Computed values

HgAsNI2 (Amm2, no. 38), at the lattice parameters of HgPNI2
functional: LDA
computed band gap: 0.99 eV

wurtzite CdTe
functional: PBEsol+U
computed band gap: 0.50 eV
observed: CdTe (wurtzite, P63mc): band gap 1.53 eV (nanostructure, micro-photoluminescence)

MoWSe4 (P-6m2, no. 187), -2.25% strain along the [0001] axis, no transverse cell relaxation
functional: PBE+D3(BJ)
computed band gap: 0.66 eV
observed: Mo0.5W0.5Se2 (monolayer, P63/mmc): optical gap 1.57 eV (monolayer, 300 K, photoluminescence)

Ti2PbBaO6 (Fm-3m, no. 225)
functional: GW (G₀W₀@PBE)
computed band gap: 3.26 eV